{"formula": "lanthanum tantalate", "sg": "C2/c, no. 15", "xc": "r²SCAN", "unit-cell edge length a [Å]": 7.249, "b-axis length [Å]": 11.48, "c-axis lattice parameter [Å]": 5.153, "volumetric mass density [g/cc]": 7.687, "mean nearest-neighbor separation [Å]": 1.983, "β angle of the conventional unit cell [degrees]": 129.3}
{"formula": "Mo3WO12", "sg": "P1, no. 1", "xc": "r²SCAN", "unit-cell edge length a [Å]": 5.143, "b-axis length [Å]": 5.277, "c-axis lattice parameter [Å]": 7.790, "volumetric mass density [g/cc]": 5.213, "mean nearest-neighbor separation [Å]": 1.759}
{"formula": "MnOsSi4", "sg": "P4/mmm, no. 123", "xc": "r²SCAN", "unit-cell edge length a [Å]": 2.836, "c-axis lattice parameter [Å]": 10.24, "volumetric mass density [g/cc]": 7.208, "mean nearest-neighbor separation [Å]": 2.373, "average nearest-neighbor distance around Os (CN = 8) [Å]": 2.495}
{"formula": "Ti2Si", "sg": "P4/nmm, no. 129", "xc": "r²SCAN", "unit-cell edge length a [Å]": 3.649, "c-axis lattice parameter [Å]": 7.058, "volumetric mass density [g/cc]": 4.376, "mean nearest-neighbor separation [Å]": 2.596}
{"formula": "A-type lanthanum(III) oxide", "expt.": "a = 3.937, c = 6.13 Å (hexagonal), density = 6.51 g/cm³ (theoretical full density)", "xc": "r²SCAN", "unit-cell edge length a [Å]": 3.931, "c-axis lattice parameter [Å]": 6.120, "volumetric mass density [g/cc]": 6.606, "mean nearest-neighbor separation [Å]": 2.435, "min. La–1NN distance [Å]": 2.363, "longest La bond length in the first coordination shell [Å]": 2.724}
{"formula": "LaNiGe2Si", "sg": "I4mm", "xc": "r²SCAN", "unit-cell edge length a [Å]": 4.360, "c-axis lattice parameter [Å]": 9.545, "volumetric mass density [g/cc]": 6.790, "mean nearest-neighbor separation [Å]": 2.508}
{"formula": "MgSc2GeO6", "sg": "P-3m1, no. 164", "case": "-0.8% equibiaxial strain in (0001)", "xc": "r²SCAN", "unit-cell edge length a [Å]": 3.184, "c-axis lattice parameter [Å]": 13.55, "volumetric mass density [g/cc]": 3.946, "mean nearest-neighbor separation [Å]": 1.965, "min. O–1NN distance [Å]": 1.887, "longest O bond length in the first coordination shell [Å]": 2.022}
{"formula": "rhombohedral tungsten disulphide", "expt.": "a = 3.16, c = 18.45 Å (3R), density = 7.73 g/cm³ (3R)", "xc": "HSE06+D3", "unit-cell edge length a [Å]": 3.144, "c-axis lattice parameter [Å]": 18.93, "volumetric mass density [g/cc]": 7.623, "mean nearest-neighbor separation [Å]": 2.391, "min. W–1NN distance [Å]": 2.391, "longest W bond length in the first coordination shell [Å]": 2.391}
{"formula": "Ta5Au", "sg": "P2/m, no. 10", "xc": "r²SCAN", "unit-cell edge length a [Å]": 3.432, "b-axis length [Å]": 4.614, "c-axis lattice parameter [Å]": 6.949, "volumetric mass density [g/cc]": 17.16, "mean nearest-neighbor separation [Å]": 2.821, "average nearest-neighbor distance around Au (CN = 14) [Å]": 3.038}
{"formula": "NaSr2LaSe4", "sg": "P2/m, no. 10", "xc": "r²SCAN", "unit-cell edge length a [Å]": 7.519, "b-axis length [Å]": 4.405, "c-axis lattice parameter [Å]": 7.547, "volumetric mass density [g/cc]": 4.582, "mean nearest-neighbor separation [Å]": 3.040, "β angle of the conventional unit cell [degrees]": 108.8}
{"formula": "TiRu2RhAl2", "sg": "Cmmm, no. 65", "xc": "r²SCAN", "unit-cell edge length a [Å]": 4.272, "b-axis length [Å]": 12.60, "c-axis lattice parameter [Å]": 3.040, "volumetric mass density [g/cc]": 8.255, "mean nearest-neighbor separation [Å]": 2.589, "min. Ru–1NN distance [Å]": 2.584}
{"formula": "TaNb6In", "sg": "Pm-3, no. 200", "xc": "r²SCAN", "unit-cell edge length a [Å]": 5.290, "volumetric mass density [g/cc]": 9.570, "mean nearest-neighbor separation [Å]": 2.668}
{"formula": "SnGeSeTe", "sg": "R3m, no. 160", "case": "at p = 0.5 GPa", "xc": "r²SCAN", "unit-cell edge length a [Å]": 4.196, "c-axis lattice parameter [Å]": 21.86, "volumetric mass density [g/cc]": 5.949, "mean nearest-neighbor separation [Å]": 2.825, "min. Ge–1NN distance [Å]": 2.830, "longest Ge bond length in the first coordination shell [Å]": 3.142}
{"formula": "Co3InC", "sg": "Pm-3m, no. 221", "xc": "r²SCAN", "remark": "doubtful: the cells may be in different spin or electronic states, so their differences needn't come from the stated change", "unit-cell edge length a [Å]": 3.792, "volumetric mass density [g/cc]": 9.245, "mean nearest-neighbor separation [Å]": 2.053, "average nearest-neighbor distance around C (CN = 6) [Å]": 1.896}
{"formula": "Ga7NP3As3", "sg": "R3m, no. 160", "xc": "r²SCAN", "unit-cell edge length a [Å]": 3.841, "c-axis lattice parameter [Å]": 65.73, "volumetric mass density [g/cc]": 4.862, "mean nearest-neighbor separation [Å]": 2.299}
{"formula": "ScCu2GaO4", "sg": "P-3m1, no. 164", "case": "+0.75% equibiaxial strain in (0001)", "xc": "r²SCAN", "unit-cell edge length a [Å]": 3.123, "c-axis lattice parameter [Å]": 11.41, "volumetric mass density [g/cc]": 5.271, "mean nearest-neighbor separation [Å]": 1.895, "min. O–1NN distance [Å]": 1.832, "longest O bond length in the first coordination shell [Å]": 2.042}
{"formula": "BaSrPtI", "sg": "P2_1/m, no. 11", "xc": "r²SCAN", "unit-cell edge length a [Å]": 6.513, "b-axis length [Å]": 4.632, "c-axis lattice parameter [Å]": 9.518, "volumetric mass density [g/cc]": 6.412, "mean nearest-neighbor separation [Å]": 3.209, "β angle of the conventional unit cell [degrees]": 99.43}
{"formula": "Ti2CuGe", "sg": "P4/mmm", "case": "+1% biaxial strain in the (001) plane", "xc": "r²SCAN", "unit-cell edge length a [Å]": 3.978, "c-axis lattice parameter [Å]": 3.738, "volumetric mass density [g/cc]": 6.508, "mean nearest-neighbor separation [Å]": 2.730, "min. Ti–1NN distance [Å]": 2.730, "longest Ti bond length in the first coordination shell [Å]": 2.813}
{"formula": "Zn2Cd2SSe2Te", "sg": "Amm2", "xc": "GGA-PBEsol", "unit-cell edge length a [Å]": 4.152, "b-axis length [Å]": 8.299, "c-axis lattice parameter [Å]": 11.91, "volumetric mass density [g/cc]": 5.449, "mean nearest-neighbor separation [Å]": 2.475}
{"formula": "Mg2CdZnTe4", "sg": "P-4m2, no. 115", "case": "at p = 1.5 GPa", "xc": "r²SCAN", "unit-cell edge length a [Å]": 4.468, "c-axis lattice parameter [Å]": 12.71, "volumetric mass density [g/cc]": 4.822, "mean nearest-neighbor separation [Å]": 2.723, "min. Cd–1NN distance [Å]": 2.798, "longest Cd bond length in the first coordination shell [Å]": 2.798}
{"formula": "zircon-type lutetium orthophosphate", "sg": "I4_1/amd, no. 141", "case": "at p = 16 GPa", "expt.": "LuPO4 (I41/amd) at ambient pressure: a = 6.792, c = 5.954 Å (diffraction), density = 6.5 g/cm³ (single crystal, Ce-activated)", "xc": "r²SCAN", "unit-cell edge length a [Å]": 6.585, "c-axis lattice parameter [Å]": 5.851, "volumetric mass density [g/cc]": 7.067, "mean nearest-neighbor separation [Å]": 1.628, "min. O–1NN distance [Å]": 1.521, "longest O bond length in the first coordination shell [Å]": 1.521}
{"formula": "MgZn4SeTe4", "sg": "Imm2, no. 44", "xc": "r²SCAN", "unit-cell edge length a [Å]": 4.308, "b-axis length [Å]": 4.310, "c-axis lattice parameter [Å]": 30.50, "volumetric mass density [g/cc]": 5.132, "mean nearest-neighbor separation [Å]": 2.617}
{"formula": "ZrSe5", "sg": "Cmcm, no. 63", "xc": "r2SCAN+D3(BJ)", "unit-cell edge length a [Å]": 3.705, "b-axis length [Å]": 13.78, "c-axis lattice parameter [Å]": 12.34, "volumetric mass density [g/cc]": 5.124, "mean nearest-neighbor separation [Å]": 2.542, "average nearest-neighbor distance around Zr (CN = 8) [Å]": 2.740}
{"formula": "PbCd2SeTe2", "sg": "Cm, no. 8", "case": "uniaxial strain ε = +1.5% along [010]", "xc": "r²SCAN", "unit-cell edge length a [Å]": 15.41, "b-axis length [Å]": 4.607, "c-axis lattice parameter [Å]": 6.581, "volumetric mass density [g/cc]": 5.804, "mean nearest-neighbor separation [Å]": 2.788, "min. Te–1NN distance [Å]": 2.846}
{"formula": "Cd2SnGeAs4", "sg": "I-4, no. 82", "xc": "r²SCAN", "unit-cell edge length a [Å]": 6.059, "c-axis lattice parameter [Å]": 11.68, "volumetric mass density [g/cc]": 5.546, "mean nearest-neighbor separation [Å]": 2.521}
{"formula": "KInS", "sg": "P2_1/m, no. 11", "case": "+2% equibiaxial strain in (001)", "xc": "r²SCAN", "unit-cell edge length a [Å]": 6.238, "b-axis length [Å]": 4.514, "c-axis lattice parameter [Å]": 7.347, "volumetric mass density [g/cc]": 3.287, "mean nearest-neighbor separation [Å]": 2.830, "min. In–1NN distance [Å]": 2.634}
{"formula": "InGa3As2Sb2", "sg": "Amm2, no. 38", "xc": "r²SCAN", "unit-cell edge length a [Å]": 4.261, "b-axis length [Å]": 8.486, "c-axis lattice parameter [Å]": 12.06, "volumetric mass density [g/cc]": 5.464, "mean nearest-neighbor separation [Å]": 2.556, "min. Ga–1NN distance [Å]": 2.489}
{"formula": "CaAuSb", "sg": "P63mc", "case": "-2.4% uniaxial strain along [1-100]", "xc": "r²SCAN", "unit-cell edge length a [Å]": 4.581, "c-axis lattice parameter [Å]": 8.107, "volumetric mass density [g/cc]": 7.949, "mean nearest-neighbor separation [Å]": 2.847, "min. Au–1NN distance [Å]": 2.700, "average lateral strain [%]": 0.943}
{"formula": "Fr2Tl2I3Br", "sg": "Pm, no. 6", "case": "uniaxial strain ε = -2% along [001]", "xc": "HSE", "unit-cell edge length a [Å]": 9.169, "b-axis length [Å]": 5.268, "c-axis lattice parameter [Å]": 8.956, "volumetric mass density [g/cc]": 5.354, "mean nearest-neighbor separation [Å]": 3.577, "min. Tl–1NN distance [Å]": 3.476}
{"formula": "ZnMoS4", "sg": "P2/c, no. 13", "xc": "r2SCAN+rVV10", "unit-cell edge length a [Å]": 5.559, "b-axis length [Å]": 7.711, "c-axis lattice parameter [Å]": 5.725, "volumetric mass density [g/cc]": 3.937, "mean nearest-neighbor separation [Å]": 2.271, "β angle of the conventional unit cell [degrees]": 95.50}
{"formula": "AgHS", "sg": "Aem2, no. 39", "xc": "HSE06+D3", "unit-cell edge length a [Å]": 4.711, "b-axis length [Å]": 7.570, "c-axis lattice parameter [Å]": 6.420, "volumetric mass density [g/cc]": 4.089, "mean nearest-neighbor separation [Å]": 1.689, "min. Ag–1NN distance [Å]": 2.369}
{"formula": "epsilon-molybdic oxide", "case": "+1.5% equibiaxial strain in (001)", "expt.": "MoO3 (P21/m): a = 3.954, b = 3.687, c = 7.095 Å (on the paper's own axes); unstrained MoO3 (Pnma): density = 4.7 g/cm³ (given as relative density)", "xc": "r2SCAN+rVV10", "unit-cell edge length a [Å]": 3.964, "b-axis length [Å]": 3.731, "c-axis lattice parameter [Å]": 6.946, "volumetric mass density [g/cc]": 4.795, "mean nearest-neighbor separation [Å]": 1.759, "min. O–1NN distance [Å]": 1.671}